When β-silver aluminate (+2.4% (010) biaxial strain) is calculated with GGA-PBEsol, the a is 5.479 Å, the lattice constant b is 6.710 Å, the c is 5.578 Å, the calculated density is 5.404 g/cm³, the average nearest-neighbor distance ⟨d$_{NN}$⟩ is 1.906 Å and the shortest bond length from Ag to its first coordination sphere is 2.303 Å. When AgAlO2 (Pna21) is measured, a = 5.431, b = 6.98, c = 5.375 Å (diffraction, on the paper's own axes).
When CoSnH3 [Cmcm] is calculated with PBE+D3(BJ), the a is 3.237 Å, the lattice constant b is 13.18 Å, the c is 4.684 Å, the calculated density is 6.005 g/cm³, the average nearest-neighbor distance ⟨d$_{NN}$⟩ is 1.481 Å and the shortest bond length from Co to its first coordination sphere is 1.592 Å.
When W$_2$SO$_9$ [Cmmm] (under 1.5 GPa pressure) is calculated with GGA-PBE, the a is 7.265 Å, the lattice constant b is 11.68 Å, the c is 3.760 Å, the calculated density is 5.661 g/cm³, the average nearest-neighbor distance ⟨d$_{NN}$⟩ is 1.775 Å and the shortest bond length from O to its first coordination sphere is 1.614 Å.
We ran GGA-PBEsol on Ti$_3$SeS$_2$ [Cm] and found that its a is 8.625 Å, its lattice constant b is 3.270 Å, its c is 6.526 Å, its calculated density is 5.276 g/cm³, its average nearest-neighbor distance ⟨d$_{NN}$⟩ is 2.453 Å and its conventional unit-cell parameter β is 101.3 °.
When CdZnSSe [P3m1] (-3% (0001) biaxial strain) is calculated with GGA-PBEsol, the a is 3.895 Å, the c is 20.63 Å, the calculated density is 5.307 g/cm³, the average nearest-neighbor distance ⟨d$_{NN}$⟩ is 2.432 Å, the shortest bond length from Zn to its first coordination sphere is 2.317 Å and the maximum first-shell bond length around zinc is 2.424 Å.
When CdIn$_2$GeO$_6$ [P$\bar{6}$m2] is calculated with GGA-PBE, the a is 3.527 Å, the c is 12.74 Å, the calculated density is 6.181 g/cm³, the average nearest-neighbor distance ⟨d$_{NN}$⟩ is 2.016 Å, the shortest bond length from Cd to its first coordination sphere is 2.036 Å and the maximum first-shell bond length around cadmium is 2.036 Å.
When LiNbS$_3$ [R3c] (-3% (0001) biaxial strain) is calculated with r²SCAN, the a is 6.110 Å, the c is 17.44 Å, the calculated density is 3.464 g/cm³, the average nearest-neighbor distance ⟨d$_{NN}$⟩ is 2.332 Å, the shortest bond length from Nb to its first coordination sphere is 2.294 Å and the maximum first-shell bond length around niobium is 2.294 Å.
When cubic strontium nickel molybdate (under 4.5 GPa pressure) is calculated with GGA-PBE, the a is 7.849 Å, the calculated density is 5.851 g/cm³, the average nearest-neighbor distance ⟨d$_{NN}$⟩ is 2.097 Å and the mean distance d$_{avg}$ of the 6 nearest atoms from the Ni site is 2.009 Å.
We ran PBE+D3(BJ) on NbWS$_3$Te [Pm] (+0.5% (001) biaxial strain) and found that its a is 5.768 Å, its lattice constant b is 3.322 Å, its c is 12.29 Å, its calculated density is 7.057 g/cm³, its average nearest-neighbor distance ⟨d$_{NN}$⟩ is 2.474 Å and its shortest bond length from Nb to its first coordination sphere is 2.420 Å.
We ran GGA-PBEsol on BaSiO3 [Amm2] (-2% biaxial strain in the (001) plane) and found that its a is 3.128 Å, its lattice constant b is 6.207 Å, its c is 6.598 Å, its calculated density is 5.533 g/cm³, its average nearest-neighbor distance ⟨d$_{NN}$⟩ is 1.851 Å and its shortest bond length from O to its first coordination sphere is 1.617 Å. In the lab, unstrained BaSiO3 (P212121) shows a density of 4.4 g/cm³.
We ran rev-vdW-DF2 on PtBrCl [Cc] (+1% (010) biaxial strain) and found that its a is 12.29 Å, its lattice constant b is 3.730 Å, its c is 6.898 Å, its calculated density is 6.732 g/cm³, its average nearest-neighbor distance ⟨d$_{NN}$⟩ is 2.377 Å and its shortest bond length from Br to its first coordination sphere is 2.439 Å.
When Y$_5$Ni$_2$Bi [I4/mcm] (-2.4% (001) biaxial strain) is calculated with GGA-PBEsol, the a is 7.417 Å, the c is 13.90 Å, the calculated density is 6.695 g/cm³, the average nearest-neighbor distance ⟨d$_{NN}$⟩ is 2.881 Å, the shortest bond length from Ni to its first coordination sphere is 2.757 Å and the maximum first-shell bond length around nickel is 2.902 Å.
When TiWO5 [I4mm] (at 16 GPa) is calculated with r²SCAN, the a is 5.127 Å, the c is 8.161 Å, the calculated density is 4.825 g/cm³, the average nearest-neighbor distance ⟨d$_{NN}$⟩ is 1.802 Å, the shortest bond length from Ti to its first coordination sphere is 1.788 Å and the maximum first-shell bond length around titanium is 1.840 Å.
We ran GGA-PBEsol on GeSiO$_4$ [C2] (-0.5% uniaxial strain parallel to [001]) and found that its a is 8.936 Å, its lattice constant b is 5.056 Å, its c is 8.382 Å, its calculated density is 2.889 g/cm³, its average nearest-neighbor distance ⟨d$_{NN}$⟩ is 1.674 Å and its shortest bond length from Si to its first coordination sphere is 1.618 Å.
When Ta2TiCo9 [P-3m1] is calculated with GGA-PBE, the a is 5.112 Å, the c is 6.257 Å, the calculated density is 11.03 g/cm³, the average nearest-neighbor distance ⟨d$_{NN}$⟩ is 2.540 Å, the shortest bond length from Ti to its first coordination sphere is 2.534 Å and the maximum first-shell bond length around titanium is 2.556 Å.
We ran GGA-PBE on Hf$_4$CN$_3$ [C2/m] (-3% (001) biaxial strain) and found that its a is 10.38 Å, its lattice constant b is 3.131 Å, its c is 5.703 Å, its calculated density is 13.98 g/cm³, its average nearest-neighbor distance ⟨d$_{NN}$⟩ is 2.223 Å and its shortest bond length from C to its first coordination sphere is 2.225 Å.